Benchmark for LiMnNbO4 (P4322)

### Lattice constant a
| source | value | notes |
|---|---|---|
| PBE+U | 6.273 Å | calculated |
| DFT-PBE | 6.154 Å | calculated |
| expt. | 6.186 Å | powder, X-ray diffraction |

### Lattice constant c
| source | value | notes |
|---|---|---|
| PBE+U | 8.638 Å | calculated |
| DFT-PBE | 8.695 Å | calculated |
| expt. | 8.531 Å | powder, X-ray diffraction |